DFT results

Measurements on unstrained SnO2 (P42/mnm) find a Young's modulus of 233 GPa and a Poisson's ratio of 0.29 (single crystal, Voigt-Reuss-Hill average of ultrasonic elastic constants). Measurements on unstrained SnO2 (rutile, P42/mnm) find a shear modulus of 101.67 GPa (298 K, Hill average from single-crystal constants, ultrasonic pulse). Within PET-OMat-S (machine-learned potential), fluorite-type SnO2 (Fm-3m, No. 225) (lattice parameters set to ZrO2 values) is found to have a shear modulus (Hill average) of 51.63 GPa, a Young's modulus (Hill average) of 143.0 GPa, an elastic constant C11 of 474.4 GPa, an elastic constant C12 of 73.31 GPa, an elastic constant C44 of 10.43 GPa and a Poisson's ratio (Hill average) of 0.385.
Within PBEsol+D3(BJ), ordered AlSb0.25As0.75 (P-43m, No. 215) is found to have an elastic constant C44 of 47.35 GPa, a Poisson's ratio (Hill average) of 0.282, a Vickers hardness (empirical estimate) of 5.470 GPa, a longitudinal speed of sound in a polycrystal of 5.482 km/s, a transverse speed of sound in a polycrystal of 3.021 km/s and an elastic Debye temperature of 348.6 K.
Fe2Pt3Pd3 (P4mm, No. 99) was studied in DFT-PBEsol, where its formation energy equals -0.1 eV/atom.
Within DFT (LDA), InN (P63/mmc) is found to have a shear modulus (Hill average) of 39.82 GPa, a Young's modulus (Hill average) of 110.8 GPa, an energy relative to the wurtzite structure of 324.9 meV/atom and a Poisson's ratio (Hill average) of 0.391.